Computed values

Formula, Symmetry, Case, Method, Remark, Result, experiment
ZrTi₂GeO₈, No. 21, "V(O)⁰ (next to 2 Ti and 1 Zr), 72-site supercell, all Δμ = 0 relative to the elemental phases", HSE, -, defect formation energy 5.66 eV, -
V6RhNi, Pm-3, -, PET-OMat-S (machine-learned potential), -, isotropic aggregate VP 6.550 km s⁻¹; aggregate shear-wave velocity VS 3.502 km s⁻¹; Debye temperature (elastic) 492.8 K, -
TiRhP, No. 189, "(101̄0) surface, film 16.2 angstroms in thickness", SevenNet-l3i5 (machine-learned potential), -, surface formation energy 1.23 J m-2, -
IrCuAl₆, No. 123, "Co(Cu), 1 out of 4", HSE, -, density of states within about 0.4 eV of the Fermi energy 0.330 states/eV per atom, -
Ba₂TiMnSe₆, No. 164, -, TM, -, density of states within about 0.4 eV of the Fermi energy 0.367 states/eV per atom; spin polarisation near the Fermi level 0.34 %; largest on-site spin moment 2.727 Bohr magnetons, -
ordered Ba₀.₅Sr₀.₅Al, No. 63, "(1 1 0) surface, film 8.8 angstroms in thickness", GGA-PBEsol, -, surface formation energy 0.67 J m-2, -
CsZn₄P₂As, No. 123, "V(As)⁰, 32-atom simulation cell", r²SCAN, -, largest on-site spin moment 0.035 Bohr magnetons, -
Rh2Zn4GeSi, P-6m2, "Au substituting for Rh (next to 3 Ge and 8 Zn), 1 in 8", r²SCAN, -, density of states within about 0.4 eV of the Fermi energy 0.167 states/eV per atom, -
orthorhombic CuGeO₃, -, -, rVV10, not the ground state, lattice parameter a 8.329 Å; unit-cell parameter b 2.998 Å; unit-cell edge length c 4.944 Å; mass density 4.955 g/cm3; ⟨dNN⟩ 1.825 Å; average interlayer distance d 4.944 Å, "a = 4.796, b = 8.466, c = 2.94 Å (orthorhombic, paramagnetic undimerized, 295 K, Pbmm setting, X-ray and neutron powder diffraction, on the paper's own axes), density = 5.1 g/cm³ (300 K)"
HfTaSn2S8, C2/m, -, HSE03, -, density of states within about 0.4 eV of the Fermi energy 0.186 states/eV per atom, -
Heusler FeCo₂Ge, -, -, LDA, doubtful, spin polarisation near the Fermi level -66.32 %, -
ordered Sr₀.₅Ca₀.₅TiO₃, No. 121, -, TPSS, doubtful: it includes the strain energy of another functional's geometry, ΔEf -3.20 eV/atom, -
WPt2, Cmcm, "(001) surface, 6.8 Å film", GGA-PBEsol, -, WF 5.38 eV, -
Ca₅SbP₂, No. 69, "S(P), 1 out of 8", GGA-PBEsol, -, density of states within about 0.4 eV of the Fermi energy 0.303 states/eV per atom, -
Y₄PdNi, No. 15, -, r2SCAN+rVV10, -, density of states within about 0.4 eV of the Fermi energy 1.094 states/eV per atom, -
MgPb₃S₂Se₂, No. 166, "(101̄0) surface, film 4.7 angstroms in thickness", LDA, -, E_vac − E_VBM 5.06 eV, -
KZnP, No. 194, "(112̄0) surface, film 6.1 angstroms in thickness", HSE, -, surface formation energy 0.57 J m-2, -
LaCu2InGe, P4/nmm, -, PET-OMAD-S (machine-learned potential), without LO-TO splitting, highest-frequency Γ mode without LO–TO splitting 231 cm⁻¹, -
WPd12, Im-3, "(001) surface, 7.3 Å film", GGA-PBEsol, -, calculated band gap 0.00 eV, -
Ni₂AgIn, No. 164, -, LDA, doubtful: it includes the strain energy of another functional's geometry, ΔEf 0.08 eV/atom, -
ordered Ga₀.₄Al₀.₆P₀.₂As₀.₈, No. 160, -, r²SCAN, -, ΔEf -0.57 eV/atom, -
PtCu₂Al, No. 216, "(1 1 0) surface, film 8.4 angstroms in thickness", r²SCAN, doubtful, density of states within about 0.2 eV of the Fermi energy 0.280 states/eV per atom, -
Zr₃NbN₄, No. 166, "(112̄0) surface, film 4.8 angstroms in thickness", HSE, -, calculated band gap 0.00 eV, -
Fe₅Al₆, No. 12, "Co(Fe) (8-fold site), 1 out of 15", r²SCAN, doubtful: it relaxed to a cell whose proportions differ from the given one's by over 8%, density of states within about 0.4 eV of the Fermi energy 0.471 states/eV per atom; spin polarisation near the Fermi level -31.63 %; total spin moment ms of the cell 26.25 Bohr magnetons; largest on-site spin moment 2.402 Bohr magnetons, -